DFT results

orthorhombic KTlHgSnTe4 (space group I222) by r²SCAN => transverse speed of sound in a polycrystal 1.340 km/s, elastic Debye temperature 136.4 K
MgScZr2 (space group P4mm), (110) surface, 6.7 Å film by HSE03 (remark: doubtful: it includes the strain energy of another functional's geometry) => surface energy 1.36 J/m2
FeCo6P4 (space group P-6m2), Ni substituting for Co (4-fold site), 1 in 18 by PBEsol (remark: not the ground state) => substitution energy 0.07 eV
Bi2TeO5 (space group Aem2) by DD-r2SCANH => theoretical widest gap near the Fermi level 3.756 eV, theoretical gap between filled and empty levels 3.756 eV [observed: band gap = 3.21 eV]
tetragonal Mg4YPt2 (space group P42/mnm) by PET-OMAD-S (machine-learned potential) => elastic constant C44 28.84 GPa, Poisson's ratio (Hill average) 0.344, longitudinal speed of sound in a polycrystal 3.811 km/s, transverse speed of sound in a polycrystal 1.860 km/s, elastic Debye temperature 230.2 K
hexagonal titanium diboride, Pt substitutional on Ti (PtTi), 1-in-8 replacement by r²SCAN => lattice constant a 3.036 Å, lattice constant c 3.246 Å, mean distance from the doped site to its 12 nearest neighbours 2.440 Å, change in volume per atom 1.480 %
cubic TaW2Mo (space group F-43m), (110) face, 4.5 Å thick film by r²SCAN => surface energy 3.16 J/m2
hexagonal La3Pt2NiSn3 (space group P-62m) by r²SCAN => lattice constant a 7.690 Å, lattice constant c 4.110 Å, density 9.638 g/cm³, mean distance to the nearest neighbour 2.921 Å, shortest distance between two atoms 2.749 Å
KLaSiS4 (space group P21), Pb substituting for K, 1 in 4 by HSE06 (remark: doubtful: it includes the strain energy of another functional's geometry) => substitution energy 3.35 eV
3R beta-CuCNS (space group R3m), W substituting for Cu, 1 in 8 by r²SCAN => theoretical widest gap near the Fermi level 0.447 eV, theoretical gap between filled and empty levels 0.248 eV [observed: undoped CuCNS (beta, hexagonal (rhombohedral), R3m): band gap = 3.6 eV (powder, UV-visible absorption)]
HfGa2-type TiAl2, Pd substitutional on Ti (PdTi), 1-in-8 replacement by optB88-vdW => density of states within about 0.4 eV of the Fermi level 0.468 states/eV per atom
RuWO5 (space group Pmma) by rev-vdW-DF2 (remark: doubtful: it includes the strain energy of another functional's geometry) => formation energy -1.67 eV/atom
rhombohedral Zn4S3Te (space group R3m), neutral missing S atom (VS) (site 1 of 3), 32-atom supercell by B3LYP => theoretical gap between filled and empty levels 0.953 eV
orthorhombic Ga2SiO5 (space group Cmcm), Ni substitutional on Ga (NiGa), doped with 25% nickel by HSE06 (remark: doubtful) => theoretical widest gap near the Fermi level 1.900 eV
rhombohedral Co2Ni4Al9 (space group R3) by optB88-vdW (remark: doubtful: it includes the strain energy of another functional's geometry) => energy of mixing from Co2Al3 and Ni2Al3 in the P-3m1 structure -6.569 meV/atom
cubic Mn8N (space group Fm-3m), C substitutional on N (CN), 1-in-4 replacement by r²SCAN (remark: doubtful: the cells may be in different spin or electronic states, so their differences needn't come from the stated change) => density of states within about 0.4 eV of the Fermi level 0.712 states/eV per atom, spin polarisation near the Fermi level -28.26 %, net spin moment of the cell 5.112 μB, largest spin moment on one atom 4.074 μB
monoclinic InGaAl4As6 (space group Cm) by r2SCAN-L (remark: doubtful: it includes the strain energy of another functional's geometry) => energy of mixing from InAl2As3 and GaAl2As3 in the Imm2 structure 3.662 meV/atom
tetragonal MgTi2Rh3 (space group P4/mmm) by r2SCAN+rVV10 => density of states within about 0.4 eV of the Fermi level 0.742 states/eV per atom
monoclinic In6P2As3Sb (space group P2/m), neutral missing P atom (VP), 24-atom supercell, referenced to the pure elements by PBEsol => formation energy 0.09 eV
orthorhombic ZnGaNO (space group Pmc21), (010) face, 11.2 Å thick film by r²SCAN => ionization potential 6.00 eV
hexagonal Hf2Ta2AlC3 (space group P63/mmc) by HSE06 => density of states within about 0.4 eV of the Fermi level 0.213 states/eV per atom
PdSn5 (space group Fmmm), Zn substituting for Pd, 1 in 4 by LDA => density of states within about 0.4 eV of the Fermi level 0.448 states/eV per atom
CoPt2Ni3 (space group Cm) by r²SCAN => lattice constant a 11.18 Å, lattice constant b 2.656 Å, lattice constant c 5.186 Å, density 13.82 g/cm³, mean distance to the nearest neighbour 2.541 Å, β of the conventional cell 102.7 °
VSnPt2Se8 (space group C2/m), sheet, 2 layers by LDA => largest spin moment on one atom 0.968 μB
Sr2Ru3O8 (space group C2/m), (110) surface, 10.8 Å film by MACE-MPA-0 (machine-learned potential) => surface energy 0.82 J/m2
Ti2Ni2Ga (space group P4/mbm), neutral Ni vacancy, 30-atom cell by HSE06 => density of states within about 0.4 eV of the Fermi level 0.437 states/eV per atom
hexagonal MnFe2Co (space group P-6m2), (11-20) face, 7.3 Å thick film by vdW-DF-C09 (remark: doubtful) => magnetic moment 0.98 μB/atom
tetragonal Hf2FeIr2CuGa2 (space group P-4m2) by r²SCAN (remark: doubtful: it includes the strain energy of another functional's geometry) => formation energy -0.59 eV/atom
hexagonal Sr2Au3Al6 (space group P-62m) by r²SCAN => formation energy -0.56 eV/atom
trigonal SrZrTeO6 (space group P312), neutral missing O atom (VO), 27-atom supercell, referenced to the pure elements by SevenNet-l3i5 (machine-learned potential) => formation energy 2.94 eV
trigonal Li2PdI6 (space group P-31m), sheet, thickness 1 layer by mBEEF (remark: doubtful: it includes the strain energy of another functional's geometry) => formation energy -0.79 eV/atom
rhombohedral Ba4SSe3 (space group R-3m) by SOGGA (remark: doubtful: it includes the strain energy of another functional's geometry) => formation energy -2.03 eV/atom